{"compound": "Cr23C6", "space_group": "Fm-3m, #225", "system": "lead substituting for chromium (PbCr) (4-fold site), 1-in-23 replacement", "method": "TPSS", "remark": "doubtful: it includes the strain energy of another functional's geometry", "energy of substitution [eV]": 2.17}
{"compound": "YSc2N3(100)", "space_group": "P21/m, #11", "system": "5.6 Å thin film", "method": "HISS", "theoretical band gap [eV]": 0.89}
{"compound": "hcp hafnium metal(0001)", "system": "12.5 Å thin film", "method": "DFT (LDA)", "specific surface energy [J m-2]": 1.94}
{"compound": "Cu4Hg2SnPbSe8", "space_group": "Imm2, #44", "method": "DFT (r2SCAN)", "volume per atom [Å³/atom]": 25.3}
{"compound": "Pt6PdSn", "space_group": "P4/mmm, #123", "system": "neutral platinum monovacancy (VPt) (next to 4 Pd and 8 Pt), calculated in a cell of 32 atoms", "method": "DFT (r2SCAN)", "average outward relaxation of the first-neighbor shell around the defect [Å]": -0.046, "greatest distance moved by any host atom [Å]": 0.094}
{"compound": "wolframite-type scandium orthoniobate(010)", "space_group": "P2/c, #13", "system": "11.3 Å thin film", "method": "r2SCAN+D3(BJ)-ATM", "remark": "doubtful: the cells may differ in a second way, such as a distortion that only some of them made, so their differences needn't come from the stated change", "specific surface energy [J m-2]": 1.10}
{"compound": "Cu2Al2S3Se", "space_group": "C2, #5", "system": "cobalt substituting for copper (CoCu), 1-in-8 replacement", "method": "hybrid DFT (HSE06)", "energy of substitution [eV]": -0.01}
{"compound": "Hf5MnSb2(101)", "space_group": "I4/mcm, #140", "system": "7.3 Å thin film", "method": "PBEsol+DMFT", "maximum dynamically screened moment of a d shell in the paramagnetic state [Bohr magnetons]": 0.409, "largest unscreened (instantaneous) d-shell local moment [Bohr magnetons]": 2.018, "quasiparticle mass enhancement factor m*/mb": 1.068}
{"compound": "BaCa2Au2", "space_group": "I4/mmm, #139", "method": "vdW-DF2", "electronic density of states near the Fermi level (within about 0.4 eV) [states/eV per atom]": 0.771}
{"compound": "V3Mo5N8", "space_group": "P-3m1, #164", "method": "hybrid DFT (HSE06)", "electronic density of states near the Fermi level (within about 0.4 eV) [states/eV per atom]": 0.373}
{"compound": "Ca3GaO", "space_group": "Pm-3m, #221", "system": "indium substituting for gallium (InGa), 1-in-8 replacement", "method": "hybrid DFT (HSE06)", "energy of substitution [eV]": -0.22}
{"compound": "Bi2SO6(001)", "space_group": "C2/c, #15", "system": "3.9 Å thin film", "method": "HISS", "theoretical minimum direct band gap [eV]": 5.682}
{"compound": "TiTa2Ge6", "system": "(001)-oriented slab, ~14 Å slab cut parallel to {0001} of the hexagonal parent structure, with Zr occupying the outermost Ta sites", "method": "hybrid DFT (HSE06)", "theoretical band gap [eV]": 0.00}
{"compound": "Mg3Au2Zn2", "space_group": "Cmmm, #65", "system": "neutral gold antisite on the zinc site (AuZn), 28-atom supercell, elemental reference states", "method": "DFT (r2SCAN)", "E_form [eV]": -0.78}
{"compound": "K2NaRhF6", "space_group": "Fm-3m, #225", "method": "DFT (r2SCAN)", "unit-cell parameter a [Å]": 8.332, "experiment": "a = 8.362 Å (powder, diffraction)"}
{"compound": "ordered W1.5Mo0.5Cr(110)", "space_group": "P4/mmm, #123", "system": "8.6 Å thin film", "method": "r2SCAN+rVV10", "E_vac − EF [eV]": 4.92}